HfTiCSi [R3m, #160] by DFT-PBEsol → enthalpy of formation -0.76 eV/atom
Hg2MgSTe2 [I-4m2, #119], (110) biaxial strain, ε = +1% by GAM (remark: doubtful: the gap is so narrow that the bands may be crossed or inverted) → calculated band-gap energy 0.13 eV
Sr2FeWO6 [Fm-3m, #225], ↑↓↑↓ spin stacking of (111) planes by HSE12s (remark: doubtful: the run may have ended in a false, metastable or unconverged electronic or spin state) → magnetic moment 0.00 Bohr magnetons per atom
Na2O [R-3m, #166] by DFT-HSE06 → enthalpy of formation -1.11 eV/atom; vs experiment: Na2O (Fm-3m): formation enthalpy = -418 kJ/mol, or -1.444 eV/atom (298 K, NIST-JANAF thermochemical tables)